Simulation summary

When manganese selenogallate (space group I-42m) is calculated with PBEsol, the maximum atom-resolved spin moment is 4.065 μB. Experimentally, MnGa2Se4 (I-4) has an ordered moment of 4.8 μB (for Mn, neutron powder diffraction at 4.2 and 3 K).
When La2ScFeO6 (space group Pm) is calculated with PBEsol, the maximum atom-resolved spin moment is 3.444 μB.
When a 2D sheet of CrAsS4 (ε_biax = +2.25% in plane) is calculated with PBEsol (remark: not the ground state), the maximum atom-resolved spin moment is 2.495 μB, the E(ε) − E(0) is 6.968 meV/atom and the average in-plane stress (tensile positive) is 1.567 N/m.
We ran PBE+U on SrYNiO4 (space group Pnma) and found that its maximum atom-resolved spin moment is 1.330 μB.
We ran PBE+D3(BJ) on nickel hexathiohypodiphosphate (space group C2/m) and found that its maximum atom-resolved spin moment is 1.079 μB. Experiment gives it an ordered moment of 1.05 μB (monoclinic layered honeycomb, for Ni, quoted from earlier experiment).
When HgMnGaF6 (space group P321) is calculated with r2SCAN, the maximum atom-resolved spin moment is 4.640 μB.
When TiMo2ReS8 (space group P3m1) is calculated with r2SCAN+rVV10, the maximum atom-resolved spin moment is 0.696 μB.
We ran r2SCAN on Rb3Fe2F7 (space group I4/mmm) and found that its maximum atom-resolved spin moment is 3.670 μB.